When InN (P63mc) is measured, the C33 is 265 GPa (film, grazing-incidence inelastic x-ray scattering), the C44 is 55 GPa (film, grazing-incidence inelastic x-ray scattering) and the C66 is 58 GPa (film, grazing-incidence inelastic x-ray scattering). wurtzite InN (space group P63mc) was studied in vdW-DF2, where its elastic tensor component C33 equals 186 GPa, its elastic tensor component C44 equals 44.2 GPa and its elastic tensor component C66 equals 51.5 GPa. In the lab, GaSb (F-43m) shows a C44 of 43.3 GPa (zincblende, single crystal). GaSb was studied in r2SCAN0, where its elastic tensor component C33 equals 95.7 GPa, its elastic tensor component C44 equals 49.7 GPa and its elastic tensor component C66 equals 49.7 GPa. Experiment gives V (Im-3m) a C44 of 42.6 GPa (single crystal). bcc V was studied in HSE06+D3, where its elastic tensor component C33 equals 312 GPa, its elastic tensor component C44 equals 11.1 GPa and its elastic tensor component C66 equals 11.1 GPa. spinel Co3O4 was studied in r²SCAN, where its elastic tensor component C33 equals 318 GPa, its elastic tensor component C44 equals 110 GPa and its elastic tensor component C66 equals 110 GPa. In the lab, SnMn3 (P63/mmc) shows a C33 of 165.3 GPa (hexagonal kagome, antiferromagnetic, single crystal, 300 K, resonant ultrasound spectroscopy), a C44 of 52 GPa (hexagonal kagome, antiferromagnetic, single crystal, 300 K, resonant ultrasound spectroscopy) and a C66 of 50.8 GPa (hexagonal kagome, antiferromagnetic, single crystal, 300 K, resonant ultrasound spectroscopy). Within optB86b-vdW, hexagonal SnMn3 (space group P6_3/mmc, hexagonal) is found to have an elastic tensor component C33 of 241 GPa, an elastic tensor component C44 of 34.4 GPa and an elastic tensor component C66 of 68.1 GPa. Within PBE0, orthorhombic Co2SiO4 (space group Pnma, orthorhombic) is found to have an elastic tensor component C33 of 305 GPa, an elastic tensor component C44 of 67.2 GPa and an elastic tensor component C66 of 52.9 GPa. Experiment gives ZrB2 (P6/mmm) a C33 of 436 GPa (single crystal, 300 K, rectangular parallelepiped resonance), a C44 of 247.5 GPa (single crystal, 300 K) and a C66 of 255.4 GPa (single crystal, 300 K, rectangular parallelepiped resonance). AlB2-type ZrB2 (space group P6/mmm) was studied in LAK, where its elastic tensor component C33 equals 446 GPa, its elastic tensor component C44 equals 258 GPa and its elastic tensor component C66 equals 265 GPa. Within optB86b-vdW, half-Heusler SnNiHf (space group F-43m, cubic) is found to have an elastic tensor component C33 of 254 GPa, an elastic tensor component C44 of 75.7 GPa and an elastic tensor component C66 of 75.7 GPa. Within LDA, dhcp La (space group P63/mmc) is found to have an elastic tensor component C33 of 69.3 GPa, an elastic tensor component C44 of 17.2 GPa and an elastic tensor component C66 of 19.8 GPa. Within BLYP, HoMnO3 (space group P63cm) is found to have an elastic tensor component C33 of 298 GPa, an elastic tensor component C44 of 91.2 GPa and an elastic tensor component C66 of 58.6 GPa. In experiments on AgBr (Fm-3m), the C44 is 7.2 GPa (rock-salt, single crystal, 300 K). B1 AgBr was studied in LAK, where its elastic tensor component C33 equals 57.4 GPa, its elastic tensor component C44 equals 9.4 GPa and its elastic tensor component C66 equals 9.4 GPa. orthorhombic CdSb (space group Pbca, orthorhombic) was studied in MS2, where its elastic tensor component C33 equals 74.6 GPa, its elastic tensor component C44 equals 12.8 GPa and its elastic tensor component C66 equals 21.6 GPa.